Simulation summary

non-SCC DFTB (tight binding) predicts that SiO2 (Ima2) (biaxial ε∥ = +1%, (001) plane) has a cell volume per atom of 17.1 Å^3/atom. When unstrained SiO2 (P3221) is measured, the volume is 12.58 Å³/atom (298 K, diffraction).

LDA predicts that LaScO3 (P3m1) has a conduction-band effective mass of 0.94 mₑ.

LDA gives HfPtS2Se2 (P2/m) (remark: doubtful) a conduction-band effective mass of 0.43 mₑ.

HSE06@PBE gives GeSiN2O (P21) (+1.5% biaxial strain in the (100) plane) a theoretical minimum vertical band gap of 4.950 eV.

MACE-MPA-0+D3(BJ) (machine-learned potential) predicts that W2S3Se (P-6m2) (P-6m2 atomic arrangement with 20% mixed pairs) has a ΔEf of -0.85 eV/atom.

rev-vdW-DF2 gives AlGaN2 (C2/m) a crystal density of 3.343 g/cm^3, a mean nearest-neighbor separation of 1.815 Å, a unit-cell edge length a of 15.30 Å, a lattice parameter b of 3.151 Å, a c of 5.507 Å and a conventional unit-cell parameter β of 111.0 deg.

GGA-PBE predicts that rutile WO2 (P42/mnm) has a cell volume per atom of 11.2 Å^3/atom. When WO2 (P21/c) is measured, the volume is 11.09 Å³/atom (diffraction).

GGA-PBEsol predicts that CeZr (R-3m) ((0001) in-plane biaxial strain of +1.5%, no out-of-plane cell relaxation) has a DOS within ~0.2 eV of EF of 2.515 states/eV per atom, a Fermi-surface average of vF of 2.582 10⁵ m/s, a total energy per atom referenced to zero strain of 4.489 meV/atom and an avg. in-plane stress (+ = tension) of 2.179 GPa.